r2SCAN+rVV10 run on TlSbO3 (Fd-3m) finished: compression modulus = 141 GPa
r²SCAN run on BiTaO₅ (Cc) finished: compression modulus = 115 GPa
GGA-PBEsol run on Be₁₅In₂Ge₁₅N₃₂ (P1) finished: compression modulus = 193 GPa
r²SCAN run on Fe₅Si₂Te₂ (P4₂/m) finished: compression modulus = 62 GPa
r²SCAN run on Sc8NiRuPd5Hg (P4/nmm) finished: compression modulus = 113 GPa
r²SCAN run on LaPd₃S₄ (Pm3̄n) finished: compression modulus = 108 GPa
r²SCAN run on BiB₃O₆ (Pca2₁) finished: compression modulus = 149 GPa [observed: BiB3O6 (C2): bulk modulus 38 GPa (high-pressure powder XRD)]
r2SCAN+rVV10 run on LiSr₁₀Au₃O₁₅ (Cm) finished: compression modulus = 90 GPa
GGA-PBEsol run on Ho₂ScRu₂Si₃ (Cmcm) finished: compression modulus = 125 GPa
r2SCAN+rVV10 run on Ca6Sb2Te3 (C2/m) finished: compression modulus = 31 GPa
r²SCAN run on NiGe2 (Cmcm) finished: compression modulus = 91 GPa
r²SCAN run on Ni9Ir2Zn (P-3m1) finished: compression modulus = 225 GPa
r²SCAN run on Ru₂TiAl (I4/mmm) finished: compression modulus = 227 GPa
r²SCAN run on MoO3 (R-3) finished: compression modulus = 48 GPa
r²SCAN run on YCu₃S₃ (R3̄) finished: compression modulus = 84 GPa
r2SCAN+U run on FeOF (Pnma) finished: compression modulus = 104 GPa
r2SCAN+U+rVV10 run on Fe(NO3)2 (Pbca) finished: compression modulus = 44 GPa
r2SCAN+U run on Ni(NO₃)₂ (Pa3̄) finished: compression modulus = 55 GPa
r²SCAN run on Mg₅Pd₆Si (Cmmm) finished: compression modulus = 110 GPa
r2SCAN+rVV10 run on Ba₄AgAsSe₂ (P4/mmm) finished: compression modulus = 35 GPa
r²SCAN run on Ba₃IrC (Pmmm) finished: compression modulus = 26 GPa
r²SCAN run on CoGaAl₂O₆ (Pc) finished: compression modulus = 253 GPa
r2SCAN+rVV10 run on RbCdSF (P6₃mc) finished: compression modulus = 37 GPa
r²SCAN run on NiPt2Si6 (P-3m1) finished: compression modulus = 163 GPa